DFT results

At the LDA (VWN) level, SnCuPF (space group P4/mmm) shows a density of states within about 0.2 eV of the Fermi level of 0.156 states/eV per atom and a mean Fermi velocity of 11.62 10⁵ m/s.
At the rev-vdW-DF2 level, alpha-GeS (+2% equibiaxial strain in (100)) shows a volume of 21.6 Å³/atom. When unstrained GeS (Pnma) is measured, the volume is 20.54 Å³/atom (diffraction).
According to DFT (PBEsol), Ru3Ir2Co (space group P-3m1, No. 164) (uniaxial strain ε = -0.75% along [0001]) has a net moment of 0.20 μB/atom.
At the DFT (PBE) level, L12 WCo3 shows a lowest optical phonon at the zone centre (negative if imaginary) of 150.1 cm⁻¹.
According to vdW-DF2, Sb2I2F11 (space group C2) has an energy of formation of -1.91 eV/atom.
At the PBE+D3(BJ) level, NbMoS4 (space group R3m) (+0.8% uniaxial strain along [1-100]) shows a density of states within about 0.2 eV of the Fermi level of 0.418 states/eV per atom, an energy relative to the unstrained cell of 0.524 meV/atom and a uniaxial stress, positive in tension of 1.442 GPa.
According to LAK, HfZrN2 (space group P4/mmm) (-1% uniaxial strain along [100]) has a density of states within about 0.2 eV of the Fermi level of 0.311 states/eV per atom, a mean Fermi velocity of 10.09 10⁵ m/s, an energy relative to the unstrained cell of 1.438 meV/atom and a uniaxial stress, positive in tension of -3.431 GPa.
At the DFT (PBEsol) level, L10 PdZn (uniaxial strain ε = -1.6% along [001]) shows a density of states within about 0.2 eV of the Fermi level of 0.216 states/eV per atom, a mean Fermi velocity of 11.17 10⁵ m/s, an energy relative to the unstrained cell of 0.916 meV/atom and a uniaxial stress, positive in tension of -1.189 GPa.